ordered In0.25Ga0.75Te0.5Se0.5 [P3m1, no. 156], +2% biaxial strain in the (0001) plane; vdW-DF; calculated min. direct gap 0.185 eV
BiCl3, 2D form, -1.2% biaxial strain in its plane; HSE06@PBE; calculated min. direct gap 4.416 eV
Si2CO6 [C222, no. 21]; revPBE; calculated min. direct gap 6.249 eV
GaAl5N6 [P31m, no. 157]; GW (G0W0@PBEsol); calculated min. direct gap 5.142 eV
zinc-blende CdTe [F-43m]; PBE+D3(BJ); calculated min. direct gap 0.719 eV; vs measured: band gap = 1.5 eV (sphalerite, at Γ)
ordered W0.5Mo0.5S1.5Se0.5 [Cm, no. 8]; PBE+D3(BJ); calculated min. direct gap 1.306 eV
ordered PdTe0.5Se0.5S, 2D form, +1% biaxial strain in its plane; PBEsol; calculated min. direct gap 1.457 eV
ScInAl2N4 [I-4]; LDA; calculated min. direct gap 2.641 eV
ordered Ge0.25Si0.75 [Pm, no. 6]; HSE06; calculated min. direct gap 1.225 eV
Sc2Se2Te, 2D form; HSEsol; calculated min. direct gap 2.290 eV
ordered Zr0.5Ti0.5O2 [P-4m2, no. 115]; PBEsol; calculated min. direct gap 2.487 eV; vs measured: Zr0.5Ti0.5O2 (alloy, Pbcn): band gap = 3.65 eV (diffuse reflectance at room temperature)
WTe2 [R3m, no. 160]; r²SCAN+rVV10; calculated min. direct gap 1.167 eV
ZrSSe [P2/m, no. 10], on the lattice of SnSSe; r²SCAN+rVV10; calculated min. direct gap 1.006 eV
1T-SnSe2, -3% biaxial strain in the (0001) plane; PBE+D3(BJ); calculated min. direct gap 1.075 eV; vs measured: unstrained SnSe2 (CdI2 type, P-3m1): smallest direct gap = 1.97 eV (single crystal, 77 K, allowed direct transitions, optical absorption edge)
AlBN2 [C2/m, no. 12]; r²SCAN; calculated min. direct gap 3.403 eV
0D Cs4PbI6; HSE06@PBE; calculated min. direct gap 4.212 eV; vs measured: optical gap = 3.06 eV (powder, 295 K, diffuse reflectance)